When NbNaO3 in P4mm is calculated with DFT (PBEsol), the volume is 12.4 Å³ per atom. Experimentally, NbNaO3 (Pbcm) has a volume of 11.92 Å³/atom (diffraction).

When ordered Ge0.25Si0.75 in P2/m ((010) biaxial strain, ε = -1.5%) is calculated with Tersoff (force field), the lowest optical phonon at the zone centre (negative if imaginary) is 132.0 cm⁻¹.

When SnPb3SSe2Te in Pmm2 is calculated with PET-OMat-S (machine-learned potential), the volume is 30.4 Å³ per atom.

We ran DFT (r2SCAN) on Tl2VF6 in Fm-3m (+1.6% uniaxial strain along [111]) (remark: doubtful: the cells may be in different spin or electronic states, so their differences needn't come from the stated change) and found that its lowest optical phonon at the zone centre (negative if imaginary) is -849.9 cm⁻¹.

We ran DFT (r2SCAN) on Al2Ti in Pmmn and found that its calculated band gap is 0.00 eV.

When ordered In0.4Ga0.4Al0.2P in I-4m2 is calculated with PET-OMat-S (machine-learned potential), the bulk modulus is 69 GPa.

When ordered AlP0.5Sb0.5 in R3m is calculated with DFT (r2SCAN), the volume is 24.8 Å³ per atom.

We ran MVS on TiLiCsF6 in P312 and found that its calculated smallest direct gap is 5.525 eV.